Q: What does DFT-r2SCAN give for Mg3Ga2Se6 (magnesium gallium selenide) [R3]?
A: The shear elastic modulus is 17 GPa and the E is 45 GPa.

Task: estimate the r2SCAN+DMFT at 600 K with a fixed double counting, paramagnetic result for intermetallic ScFe6Sn6 [P6/mmm].
Answer: band gap of the paramagnetic state from DMFT 0.0 eV, largest equal-time local moment along one axis in DMFT 2.22 μB and DMFT local moment m_loc on long timescales 1.59 μB

Q: What does r2SCAN+rVV10 give for CuInTe2 [I-42d]?
A: The E_form is -0.33 eV/atom.
Experimentally, CuInTe2 (I-42d) has a formation enthalpy of -107.1 kJ/mol.

Task: estimate the DFT-r2SCAN result for intermetallic TaNi4Ir [F-43m].
Answer: density 14.07 g/cm³, E_compound − E_competing phases 13 meV per atom, energy of cohesion 5.93 eV/atom and total DOS at the Fermi energy 0.62 per eV per atom

Task: estimate the DFT-r2SCAN result for Ti2NiB2 [P4/mbm].
Answer: volume per atom 10.3 Å³/atom

Q: What does rev-vdW-DF2 give for Sb2TeSe2 [C2/m]?
A: The volume per atom is 29.4 Å³/atom.
Experiment gives Sb2TeSe2 (R3m) a volume of 28.79 Å³/atom (diffraction).

Task: estimate the DFT-HSE06 result for NaAlTe2 [I4/mcm].
Answer: theoretical band-gap energy 2.06 eV

Q: What does r2SCAN+U give for Ni4O(PO4)2 [P21/c] (remark: the magnetic order is undecided)?
A: The max. atomic moment is 1.72 μB, the saturation magnetic polarisation Js is 0.30 T and the E(lowest non-FM order) − E(FM) is -5 meV per magnetic atom.